{"formula": "rock-salt MgSe", "sg": "Fm-3m", "xc": "DFT (LDA)", "average volume per atom [Å3/atom]": 19.6}
{"formula": "Cs3KAu2P2", "sg": "Pm", "case": "on the lattice of Cs3KAg2P2", "xc": "DFT (r2SCAN)", "remark": "doubtful", "mean electronic dielectric constant ε_∞": 6.408, "orientationally averaged refractive index in the long-wavelength limit": 2.531}
{"formula": "downeyite (SeO2)", "case": "+1.5% shear deformation between [110] and [001]", "xc": "HISS", "theoretical E_g [eV]": 5.86}
{"formula": "Al2Cu", "sg": "I41/amd", "xc": "PET-OMAD-S (machine-learned potential)", "average volume per atom [Å3/atom]": 14.7, "measured": "Al2Cu (I4/mcm): volume = 14.96 Å³/atom (diffraction)"}
{"formula": "AgTlGeF6", "sg": "P312", "xc": "DFT-PBEsol", "elastic stiffness coefficient c33 [GPa]": 22.17, "elastic stiffness coefficient c44 [GPa]": 9.17, "polycrystalline Poisson's ratio ν (Hill average)": 0.396, "polycrystalline P-wave velocity [km/s]": 2.572, "S-wave velocity of the polycrystalline material [km/s]": 1.069, "Debye temperature derived from elastic moduli [K]": 137.6}
{"formula": "α-V2O5", "sg": "Pmmn", "xc": "DFT-PBEsol", "remark": "doubtful: two programs disagree under PBEsol", "ε_s": 17.3, "measured": "static permittivity = 13.84"}
{"formula": "Ag2CaSnSe4", "sg": "I-42m", "xc": "DFT-PBEsol", "electron effective mass m* [m0]": 0.10}
{"formula": "Hf2Mn3Ga", "sg": "R-3m", "xc": "DFT-PBEsol", "average volume per atom [Å3/atom]": 14.1}